Calculated properties

Crystal; Symmetry; Case; Theory; Remark; Highest optical phonon frequency at Γ [cm^-1]; observed
AlB2-type TiB2; -; -; vdW-DF-cx; without LO-TO splitting; 888; -
γ-ZrH; P42/mmc; -; GGA-PBE; without LO-TO splitting; 1302; -
hexagonal close-packed Pd; -; -; GFN1-xTB (tight binding); without LO-TO splitting; 182; -
VSi2; #139; lattice fixed to that of MoSi2; PET-OMat-S (machine-learned potential); without LO-TO splitting; 363; -
β-TeO3; -; at p = 5 GPa; PBE+D3(BJ); without LO-TO splitting; 676; -
CoPdSi4; #141; -; MACE-MPA-0 (machine-learned potential); without LO-TO splitting; 363; -
HfO2; P42/nmc; -3% biaxial strain in the (001) plane, other dimensions held; GGA-PBEsol; without LO-TO splitting; 738; unstrained HfO2 (monoclinic, P21/c): highest zone-centre phonon = 774 cm⁻¹ (highest Raman-active mode, Raman spectroscopy)
beta-Si3N4; -; -; GGA-PBEsol; without LO-TO splitting; 1040; highest zone-centre phonon = 1045 cm⁻¹ (beta, ceramic, 300 K, micro-Raman)